At the mBEEF level, Sc6RuSe2 (#189) shows a calculated E_gap of 0.00 eV.

According to r²SCAN, Cs2CeCl6 (P-3m1) has a mean atomic volume of 33.0 Å³ per atom. Measurements on it find a volume of 32.48 Å³/atom (diffraction).

At the vdW-DF3-opt1 level, Nb2GeSe2 (#166) shows a calculated E_gap of 0.00 eV.

At the r²SCAN level, SrIn2SnO6 (#148) (ε_biax = +1% in the (0001) plane, all other strains zero) shows a calculated direct band gap of 2.849 eV.